TaMo2ReS8 in Pmm2 (-1.5% biaxial strain in the (010) plane) was studied in r²SCAN+rVV10, where its computed band gap equals 0.00 eV.
NbW2MoSe8 in Pmm2 was studied in DFT-PBE (remark: doubtful: it includes the strain energy of another functional's geometry), where its formation energy from the elements equals -0.64 eV per atom.
Within PBE+D3, PbSnCl6 in R3 is found to have a B_0 of 13 GPa.
Within PW91, W in Im-3m is found to have an electronic density of states near the Fermi level (within about 0.2 eV) of 0.474 states/eV per atom and a mean magnitude of the group velocity on the Fermi surface of 8.032 10⁵ m/s.
Within rev-vdW-DF2, Mn2CoNiGe2 in P-6m2 (biaxially strained by -1.5% in the (0001) plane) is found to have a total magnetic moment per atom of 0.92 Bohr magnetons per atom.
Within DFT (LDA), BiNbTe4 in P-6m2 is found to have an electronic density of states near the Fermi level (within about 0.2 eV) of 0.880 states/eV per atom.
Within PBE+U, thortveitite-type Mn2V2O7 is found to have a volume of 13.3 Å³/atom. Measurements on it find a volume of 12.85 Å³/atom (diffraction).
Within PBE+D3(BJ), CdI2-type PtO2 ((0001) biaxial strain, ε_∥ = +3.6%, ε_⊥ = 0) is found to have a strain energy of 39.65 meV per atom and a direction-averaged in-plane stress σ_ip (positive for tension) of 14.36 GPa.